Simulation summary

formula	space group	case	theory	result	experiment
MnNi5	Cmmm	-	MACE-MPA-0 (machine-learned potential)	shear modulus (Hill average) 91.12 GPa; Young's modulus (Hill average) 234.6 GPa; Poisson's ratio (Hill average) 0.287; longitudinal speed of sound in a polycrystal 5.969 km/s; transverse speed of sound in a polycrystal 3.262 km/s; elastic Debye temperature 483.2 K	-
Sn₂IrCa	Cmcm, no. 63	-	PET-OMat-S (machine-learned potential)	formation energy -0.58 eV/atom	-
MgAgPt3Si	R3m	-	hybrid DFT (HSE06)	density of states within about 0.2 eV of the Fermi level 0.224 states/eV per atom	-
ZrGe₂	P6/mmm, no. 191	-	PET-OMAD-S (machine-learned potential)	volume 18.6 Å³/atom	ZrGe2 (Cmcm): volume = 17.78 Å³/atom (diffraction)
Pb3SnSeTe2S	Pmm2	Pmm2 order with 62% unlike pairs	HLE16	computed band gap 1.00 eV	-
BiSb3SeTe5	-	sheet	HSE06@PBE	computed smallest direct gap 1.420 eV	-
Ti₂GaCuS₆	R3, no. 146	-	DFT (PBEsol)	formation energy -0.94 eV/atom	-
Al₂AgCuS₃Te	P1, no. 1	ordered, space group P1, 50% unlike pairs	DFT (PBEsol)	volume 21.6 Å³/atom	-
Sc₄P₃Bi	Pm-3m, no. 221	in the unit cell of Y₄P₃Bi	SOGGA11	shear modulus (Hill average) 32.75 GPa; Young's modulus (Hill average) 76.47 GPa; elastic constant C11 80.02 GPa; elastic constant C12 17.48 GPa; elastic constant C44 33.77 GPa; Poisson's ratio (Hill average) 0.168	-
Ca2Zr2N5	P4/mmm	on the lattice of Ba2Zr2N5	DFT (r2SCAN)	density of states within about 0.2 eV of the Fermi level 0.532 states/eV per atom	-
NbTa₄CrC₆	P2/m, no. 10	-	DFT (PBEsol)	net magnetic moment 0.13 μB/atom	-
TaSi₂	C2/m, no. 12	uniaxial strain ∥ [001]: -1%	DFT (r2SCAN)	volume 16.2 Å³/atom	unstrained TaSi2 (P6422): volume = 14.47 Å³/atom (diffraction)